Calculated properties

1. fluorite CaF2, biaxially strained by -1.5% in the (110) plane: SCAN+rVV10 harmonic mean of the directional hole effective masses 1.898 mₑ, strain energy per atom 3.225 meV/atom, direction-averaged in-plane stress σ_ip (positive for tension) -2.494 GPa
2. C8H6O4S2W [P-1]: r²SCAN+D3(BJ) CBM effective mass 3.22 mₑ
3. Ag2CdGeS3Se [Cm]: hybrid DFT (HSE06) compression modulus 55 GPa
4. MnMo7 [P4/mmm]: rVV10 density of electronic states g(E) within roughly 0.2 eV on either side of the Fermi level 0.842 states/eV per atom, spin polarisation in the vicinity of the Fermi level 31.80 %, largest atomic spin magnetic moment 1.954 μ_B
5. wurtzite InP [P63mc], -0.8% biaxial strain in the (10-10) plane: hybrid DFT (HSE06) theoretical band gap 1.52 eV; vs measured: InP (P63mc): band gap 1.42 eV (nanostructure, 300 K, photoluminescence)
6. Co5PdPt2 [R3m]: DFT (PBEsol) average volume per atom 12.4 Å³ per atom
7. TaAs2 [C2/m]: DFT (r2SCAN) unit-cell parameter a 9.371 angstrom, unit-cell parameter b 3.418 angstrom, unit-cell edge length c 7.804 angstrom, ρ 10.13 g/cc, mean NN distance 2.603 angstrom, conventional-cell β 119.8 °; vs measured: a = 9.35, b = 3.388, c = 7.76 Å (on the paper's own axes), density 10.34 g/cm³ (NbAs2 type, X-ray density, X-ray diffraction)
8. Sr2SnGeP4 [I-4]: DFT (r2SCAN) CBM effective mass 0.52 mₑ